Simulation summary

compound	space group	case	method	remark	result	expt.
In6AlP7	R3m	-	PET-OMAD-S (machine-learned potential)	-	bulk modulus B 66 GPa	-
MgAl2GeO6	P-3m1	-	r2SCAN	-	computed band-gap energy 0.6 eV	-
RhCo3Al4 intermetallic	P4/mmm	+1.5% axial strain in the [001] direction	MACE-MPA-0 (machine-learned potential)	-	energy relative to the unstrained structure 1.696 meV atom⁻¹; uniaxial stress σ (positive in tension) 2.946 GPa	-
indium tin arsenide In2SnAs	P63/mmc	-	r2SCAN	-	formation enthalpy 0.0 eV/atom	-
C10H6Cl2N2S2	P-1	-	PBEsol+D3(BJ)	-	volume 11 Å3/atom	volume = 12.72 Å³/atom (153 K, diffraction)
Y4Pt4Ga	C2/m	-	PBEsol	-	formation enthalpy -1.1 eV/atom	-
calcium indium oxide Ca3In4O9	R32	-	WC	-	computed Eg (direct) 1.731 eV	-
COSe	R3m	+4.5% equibiaxial strain in (10-10), other strain components zero	LDA	-	energy relative to the unstrained structure 6.024 meV atom⁻¹; average in-plane normal stress (+ tensile, − compressive) 1.034 GPa	-
scandium indium selenide Sc2InSe	R3m	-	optB88-vdW	-	formation enthalpy -1.0 eV/atom	-
auricupride (Cu3Au)	-	-	PBEsol	-	bulk modulus B 168 GPa	bulk modulus = 152 GPa
La2NiGaO6	C2/m	spins alternating (010) planes	HSE06	-	magnetization M 0.0 Bohr magnetons per atom	-
Hg4SSe2Te	R3m	+1.5% biaxial strain in the (10-10) plane, other dimensions held	r2SCAN	-	average nearest-neighbor distance 2.682 Å; shortest Te nearest-neighbour distance 2.813 Å; longest Te bond length in the first coordination shell 2.866 Å	-
BaRhO6I	P312	-	TASK	-	CBM effective mass 1.27 mₑ	-
ruthenium germanide Ru3Ge4	R-3m	-	r2SCAN	-	formation enthalpy 0.0 eV/atom	-
trizinc dinitride	P63/mmc	-	PBEsol	-	GH 60.79 GPa; modulus of elasticity (Hill average) 160.8 GPa; elastic stiffness coefficient c11 246.4 GPa; elastic stiffness coefficient c12 138.1 GPa; elastic stiffness coefficient c13 87.58 GPa; elastic stiffness coefficient c33 242.4 GPa	-
NaSc2SbO6	R3	-	SevenNet-0 (machine-learned potential)	without LO-TO splitting	maximum zone-center phonon frequency (no LO-TO splitting) 653 cm-1	-